Calculated properties

| Compound | Symmetry | System | experiment | Functional | Remark | Volume [A^3/atom] |
|---|---|---|---|---|---|---|
| IrMnRhV | Pmmm | +1.5% biaxial strain parallel to (001) | - | GGA-PBEsol | doubtful | 13.1 |
| CoPt3 | I4/mmm | - | CoPt3 (Pm-3m): volume = 14.06 Å³/atom (diffraction) | PET-OMat-S (machine-learned potential) | - | 14.6 |
| InV3 | P4/mmm | - | - | GGA-PBEsol | - | 14.8 |
| AsAuSb | P213 | 1 GPa | - | GGA-PBEsol | - | 22.0 |